Simulation summary

1. Al$_4$Se$_3$S$_3$ (Cm), uniaxial strain ε = -0.5% along [001]: HSE06+D3(BJ) atomic volume 20 A^3/atom
2. InGaZnO$_4$ (Imma): optB88-vdW+U atomic volume 12 A^3/atom
3. CaCuSb (P6$_3$/mmc): AM05 atomic volume 23 A^3/atom; vs measured: volume 23.29 Å³/atom (diffraction)
4. CaZnAg$_4$ (F-43m): DFT (PBEsol) atomic volume 19 A^3/atom
5. C15 NaPt$_2$: PET-MAD-S 1.6 (machine-learned potential) atomic volume 18 A^3/atom; vs measured: volume 17.45 Å³/atom (diffraction)
6. CsRb$_5$Au$_2$Br$_4$ (C2/m), -1.5% equibiaxial strain in (001): BEEF-vdW atomic volume 46 A^3/atom
7. CsBaBr$_3$ (I4/mcm): hybrid DFT (HSE06) atomic volume 47 A^3/atom
8. K$_2$LaAgI$_6$ (P-3m1): PET-MAD-S 1.6 (machine-learned potential) atomic volume 44 A^3/atom
9. SrPb$_2$Te$_3$ (P-3m1): rev-vdW-DF2 atomic volume 37 A^3/atom
10. SrNiAlGe$_2$ (I4mm): r2SCAN+rVV10 atomic volume 19 A^3/atom
11. PbHg$_4$Te$_5$ (Imm2): DFT (r2SCAN) atomic volume 38 A^3/atom
12. Mn$_2$N (P6$_3$/mmc), at 4 GPa: DFT (PBEsol) atomic volume 8 A^3/atom
13. LaNi$_2$B$_2$C (I4/mmm): DFT (LDA) atomic volume 11 A^3/atom
14. Ti$_3$NbPd$_2$ (P4/mmm): DFT (PBEsol) atomic volume 16 A^3/atom
15. HfZrS4 (P2/m): vdW-DF atomic volume 25 A^3/atom
16. Hf2PdSb3 (P-4m2): HISS atomic volume 22 A^3/atom
17. Al2TaC3 (P-3m1): PET-OMat-S (machine-learned potential) atomic volume 10 A^3/atom
18. MoRu$_3$ (P6$_3$/mmc): SevenNet-l3i5 (machine-learned potential) atomic volume 14 A^3/atom
19. ScMgAl (Imma): OFR2 atomic volume 20 A^3/atom
20. Nb$_3$CN$_2$ (Amm2): hybrid DFT (HSE06) atomic volume 12 A^3/atom
21. NaPS3 (Immm): vdW-DF3-opt2 atomic volume 24 A^3/atom
22. HfGe$_2$Si$_3$N$_8$ (R-3m): DFT (PBEsol) atomic volume 10 A^3/atom
23. Ga$_4$NAs$_2$Sb (I-42m): hybrid DFT (HSE06) atomic volume 20 A^3/atom
24. Hf$_2$PdAu$_3$ (P4mm): DFT (r2SCAN) atomic volume 18 A^3/atom